rhombohedral In7P3As3Sb (R3m, #160) by r²SCAN (remark: without LO-TO splitting) → maximum zone-center phonon frequency (no LO-TO splitting) 323 cm-1
rhombohedral Ca2AsI (R-3m, #166) by LDA (remark: without LO-TO splitting) → maximum zone-center phonon frequency (no LO-TO splitting) 237 cm-1
tetragonal MgLi2SnTe4 (magnesium lithium tin telluride) (I-4, #82), at 1 gigapascals by PET-OMAD-S (machine-learned potential) (remark: without LO-TO splitting) → maximum zone-center phonon frequency (no LO-TO splitting) 355 cm-1
tetragonal RuRh2Pt intermetallic (I-4m2, #119), +1.5% strain applied along the [001] axis by GGA-PBEsol (remark: without LO-TO splitting) → maximum zone-center phonon frequency (no LO-TO splitting) 214 cm-1
monoclinic RuSe2 (ruthenium selenide) (C2/m, #12), [001]–[010] shear strain: +2.4% by r²SCAN+D3(BJ) (remark: without LO-TO splitting) → maximum zone-center phonon frequency (no LO-TO splitting) 326 cm-1
rhombohedral HgS (mercury sulfide) (R3m, #160) by GGA-PBEsol (remark: without LO-TO splitting) → maximum zone-center phonon frequency (no LO-TO splitting) 274 cm-1 [expt.: HgS (cinnabar, P3121): highest zone-centre phonon = 347.6 cm⁻¹ (powder, Raman spectroscopy)]
HfPbSe3Te (P3m1) by r²SCAN+D3(BJ) (remark: without LO-TO splitting) → maximum zone-center phonon frequency (no LO-TO splitting) 203 cm-1
tetragonal CaRu2Sb2 (calcium ruthenium antimonide) (I4/mmm, #139) by HSE06 (remark: without LO-TO splitting) → maximum zone-center phonon frequency (no LO-TO splitting) 262 cm-1
orthorhombic Mg4SSe2Te (Pmm2, #25) by WC (remark: without LO-TO splitting) → maximum zone-center phonon frequency (no LO-TO splitting) 341 cm-1
rhombohedral ScSr2SbO6 (R-3, #148) by LC-ωPBE (remark: without LO-TO splitting) → maximum zone-center phonon frequency (no LO-TO splitting) 834 cm-1
rhombohedral ordered Mg0.5Hg0.5O (R-3m, #166) by GGA-PBEsol (remark: without LO-TO splitting) → maximum zone-center phonon frequency (no LO-TO splitting) 665 cm-1
tetragonal MnCo5P (manganese cobalt phosphide) (P4/mmm, #123) by r²SCAN (remark: doubtful; without LO-TO splitting) → maximum zone-center phonon frequency (no LO-TO splitting) 371 cm-1